DFT results

crystal  space group  system  theory  remark  result  lab value
NbIrAgPt  Pmmm  on the lattice of NbIrRhPt  GGA-PBEsol  -  mean nearest-neighbour distance 2.736 Å; average distance from the Ag site to its 12 nearest neighbors 2.751 Å  -
CdHgZn<sub>4</sub>Se<sub>2</sub>Te<sub>4</sub>  P2  -  GGA-PBEsol  -  ΔE<sub>f</sub> -0.3 eV atom⁻¹  -
In<sub>3</sub>AuAs<sub>4</sub>  I-42m  -  PET-OMAD-S (machine-learned potential)  -  C44 8.72 GPa; ν<sub>VRH</sub> 0.445; longitudinal sound speed in the polycrystalline material 3.200 km/s; aggregate shear-wave velocity V<sub>S</sub> 1.008 km/s; Debye temperature (elastic) 113.8 K  -
CeHI<sub>2</sub>  P6<sub>3</sub>/mmc  -  HSE12s  -  total magnetic moment per atom 0.2 μB per atom  -
TlGaSSe  C2/m  -  rVV10  -  arithmetic mean of the Voigt and Reuss shear moduli 11.40 GPa; VRH-averaged elastic modulus E 29.79 GPa; ν<sub>VRH</sub> 0.307  -
Al<sub>3</sub>B<sub>2</sub>P<sub>3</sub>As<sub>2</sub>  R3m  +0.75% biaxial strain in the (0001) plane  HSE  without LO-TO splitting  ω<sub>max</sub>(Γ) 758 cm⁻¹  -
RhAl<sub>7</sub>  P4/mmm  -  HSEsol  -  computed VBM–CBM gap 0.0 eV  -
Be<sub>3</sub>ZnSeTe<sub>3</sub>  Pm  -  HSE  -  computed E<sub>g</sub>^dir 2.295 eV  -
ZrIr<sub>2</sub>Ni  P4/mmm  -  HSE  -  DOS near E<sub>F</sub> (about ±0.2 eV) 0.516 states/eV per atom; average v<sub>F</sub> 5.064 10⁵ m/s; arithmetic mean of the Voigt and Reuss shear moduli 139.1 GPa; VRH-averaged elastic modulus E 353.6 GPa; C11 400.9 GPa; C12 172.0 GPa  -
SrV2O6  C2/m  at 6 GPa  rev-vdW-DF2  -  V/N 12 Å3/atom  SrV2O6 (Pnma) at ambient pressure: volume 12.49 Å³/atom (diffraction)
In2BiSbSe4  P2/m  -  SOGGA  -  bulk elastic modulus 44 GPa  -
Na<sub>2</sub>CaGeCl<sub>6</sub>  R3  -  HSEsol  -  computed VBM–CBM gap 5.0 eV  -
Rb<sub>2</sub>SeCl<sub>6</sub>  Fm-3m  on the lattice of Rb2SnCl6  HSE  -  computed E<sub>g</sub>^dir 3.510 eV  -
LaScCo<sub>4</sub>Ni<sub>2</sub>C<sub>2</sub>  I4/mmm  -  HSE  -  V/N 12 Å3/atom  -
ZrCdGa<sub>2</sub>  P4/mmm  -  GGA-PBEsol  -  frequency of the lowest Γ-point optical mode (negative values denote imaginary frequencies) 112.7 cm⁻¹  -
Rb<sub>2</sub>Au<sub>2</sub>SeS  Amm2  -  PET-OMAD-S (machine-learned potential)  -  V/N 31 Å3/atom  -
W<sub>2</sub>Mo<sub>2</sub>Si<sub>7</sub>Ge  I4mm  at 4.5 GPa  HISS+SOC  -  computed VBM–CBM gap 0.0 eV  -
ZnSiO<sub>3</sub> (zinc metasilicate)  R3c  -  DFT-LDA  -  ΔE<sub>f</sub> -2.4 eV atom⁻¹  ZnSiO3 (phase not stated): formation enthalpy -1260 kJ/mol (298 K)
CaRuGa<sub>2</sub>  P4/mmm  -  SOGGA11  -  frequency of the lowest Γ-point optical mode (negative values denote imaginary frequencies) 126.6 cm⁻¹  -
La<sub>2</sub>RuSe  P4/mmm  -  HSE  -  ΔE<sub>f</sub> -1.1 eV atom⁻¹  -
Al3InP2As2  Pmm2  -  r²SCAN  without LO-TO splitting  ω<sub>max</sub>(Γ) 433 cm⁻¹  -
MgAu<sub>2</sub>ZnAl  P3m1  -  HSE  -  bulk elastic modulus 93 GPa  -
Be<sub>3</sub>CdTe<sub>4</sub>  P-43m  -  AM05  -  computed VBM–CBM gap 1.9 eV  -
MgTa<sub>2</sub>O<sub>6</sub> (magnesium tantalate)  C2/m  -  GGA-PBEsol  without LO-TO splitting  ω<sub>max</sub>(Γ) 854 cm⁻¹  -